Simulation summary

Task: estimate the MACE-MPA-0 (machine-learned potential) result for orthorhombic V5Ta [Cmmm, orthorhombic].
Answer: isotropic shear modulus μ (Hill approximation) 25.20 GPa, E_VRH 72.13 GPa, Poisson's ratio (Voigt–Reuss–Hill average) 0.431, vL (polycrystal) 4.958 km/s, transverse acoustic velocity vT in polycrystalline form 1.724 km/s and elastic-constant Debye temperature TD 240.8 K

Q: What does HSE06 give for cubic ZrCa6Se8 [Fm-3m, cubic] ((001)-plane biaxial strain: -0.75%)?
A: The calculated band gap is 2.54 eV.

Q: What does PBEsol give for monoclinic VCa2AsO7 [Cm, monoclinic]?
A: The min. optical phonon freq. at Γ (imag. as negative) is 105.4 cm^-1, the average electronic part of the relative permittivity is 3.407 and the orientationally averaged refractive index in the long-wavelength limit is 1.846.

Task: estimate the r2SCAN result for K3TlIn2I6 [Cm].
Answer: atomic volume 44.4 Å^3/atom

Task: estimate the r²SCAN+SOC result for trigonal potassium sodium hexafluorosilicate [P312, trigonal].
Answer: atomic volume 15.1 Å^3/atom
In experiments on KNaSiF6 (Pnma), the volume is 13.94 Å³/atom (diffraction).

Q: What does r²SCAN+rVV10 give for cubic IrPbRbH6 [F-43m, cubic]?
A: The ΔHf is -0.17 eV atom⁻¹.

Q: What does r²SCAN+SOC give for trigonal Zn2Pd2SrBa [P-3m1, trigonal]?
A: The ΔHf is -0.56 eV atom⁻¹.

Task: estimate the r2SCAN result for MnIr2 [Cmmm] (+1.2% uniaxial strain along [010]).
Answer: average lateral strain -0.351 %

Q: What does AM05 give for LaZnGa3 [I4mm]?
A: The near-Fermi-level density of states (DOS, window half-width ≈ 0.2 eV) is 0.235 states/eV per atom.

Q: What does r2SCAN give for cubic tungsten trisulfide [Im-3, cubic]?
A: The atomic volume is 19.1 Å^3/atom.

Q: What does PBEsol give for tetragonal Zn5SSe4 [I-4m2, tetragonal]?
A: The conduction-band effective mass is 0.11 m₀.

Q: What does r2SCAN give for monoclinic Cu2VYTe4 [P2/m, monoclinic]?
A: The min. optical phonon freq. at Γ (imag. as negative) is 37.25 cm^-1.

Q: What does r2SCAN give for scheelite scandium vanadate ((001)-plane biaxial strain: +0.75%)?
A: The lattice strain Δd/d0 of the (001) planes is -0.694 %.

Q: What does r2SCAN give for orthorhombic HfZn2O4 [Pbam, orthorhombic]?
A: The hole conductivity effective mass (directional harmonic mean) is 1.464 m₀.

Q: What does WC give for orthorhombic FeCu2SiSe4 [Fmm2, orthorhombic]?
A: The maximum local spin moment is 2.947 μ_B.

Q: What does HSE06+D3(BJ) give for Sn4S6TeSe [P1]?
A: The ΔHf is -0.51 eV atom⁻¹.